Compound & Space group & Case & measured & Functional & Result \\
\hline
L12 Au$_{3}$Ni & - & - & - & PBEsol & a 3.970 Å; mass density 17.24 g/cm³; average distance from each atom to its closest neighbor 2.807 Å; minimum distance from Au to its nearest neighbors 2.807 Å; maximum distance from Au to its first-shell neighbors 2.807 Å \\
ZnCu$_{6}$Ge & #187 & - & - & PBEsol & a 5.148 Å; c lattice constant 4.182 Å; mass density 8.986 g/cm³; average distance from each atom to its closest neighbor 2.557 Å; minimum distance from Ge to its nearest neighbors 2.574 Å; maximum distance from Ge to its first-shell neighbors 2.575 Å \\
AlGa$_{5}$As$_{6}$ & #146 & +2.4% biaxial strain in the (0001) plane & - & PBE & a 7.205 Å; c lattice constant 19.90 Å; mass density 4.594 g/cm³; average distance from each atom to its closest neighbor 2.510 Å; minimum distance from Al to its nearest neighbors 2.500 Å; maximum distance from Al to its first-shell neighbors 2.522 Å \\
V$_{3}$Er$_{2}$Li$_{7}$ & #10 & - & - & PBE & a 5.657 Å; b-axis lattice constant 4.476 Å; c lattice constant 9.385 Å; cell angle beta (conventional cell) 90.50 ° \\
GaCsS$_{2}$-mC16 & #15 & +1% uniaxial strain along [010] & GaCsS2 (monoclinic TlGaSe2 type, layered, C2/c): a = 10.572, b = 10.571, c = 16.085 Å (single crystal, 293 K, single-crystal XRD, on the paper's own axes) & PBE & a 7.693 Å; b-axis lattice constant 12.52 Å; c lattice constant 6.002 Å; mass density 3.326 g/cm³; average distance from each atom to its closest neighbor 2.682 Å; minimum distance from S to its nearest neighbors 2.325 Å \\
WZr$_{4}$C$_{5}$ & #166 & - & - & PBE & a 3.274 Å; c lattice constant 40.15 Å; mass density 8.137 g/cm³; average distance from each atom to its closest neighbor 2.299 Å \\
Ag2CuSn & P21/m & - & - & PBE & a 4.967 Å; b-axis lattice constant 4.660 Å; c lattice constant 6.185 Å; mass density 9.233 g/cm³; average distance from each atom to its closest neighbor 2.793 Å; cell angle beta (conventional cell) 90.06 ° \\
SnNiCu$_{2}$ & #63 & +1% biaxial strain in the (001) plane & - & PBE & a 5.423 Å; b-axis lattice constant 9.715 Å; c lattice constant 4.291 Å; mass density 8.947 g/cm³; average distance from each atom to its closest neighbor 2.599 Å; minimum distance from Ni to its nearest neighbors 2.649 Å \\
SnNiCuAg & #216 & - & - & PBE & a 6.269 Å; mass density 9.405 g/cm³; average distance from each atom to its closest neighbor 2.715 Å; minimum distance from Ni to its nearest neighbors 2.715 Å; maximum distance from Ni to its first-shell neighbors 2.715 Å \\
Pd$_{2}$SrAs$_{2}$ & #139 & - & a = 4.376, c = 10.167 Å (ThCr2Si2-type, collapsed tetragonal, powder XRD) & r2SCAN & a 4.395 Å; c lattice constant 10.32 Å; mass density 7.502 g/cm³; average distance from each atom to its closest neighbor 2.716 Å \\
6H-ZnSe & - & +1.5% uniaxial strain along [1-100] & unstrained ZnSe (zincblende, F-43m): density = 5.27 g/cm³ & PBEsol & a 4.018 Å; c lattice constant 19.47 Å; mass density 5.338 g/cm³; average distance from each atom to its closest neighbor 2.440 Å; minimum distance from Se to its nearest neighbors 2.438 Å; maximum distance from Se to its first-shell neighbors 2.451 Å \\
LaAsTe & Pnma & +2.4% biaxial strain in the (001) plane & LaAsTe (Pnma): a = 7.835, b = 4.172, c = 10.299 Å (153 K, on the paper's own axes) & r2SCAN & a 8.125 Å; b-axis lattice constant 4.299 Å; c lattice constant 10.23 Å; mass density 6.347 g/cm³; average distance from each atom to its closest neighbor 3.035 Å; minimum distance from La to its nearest neighbors 3.159 Å \\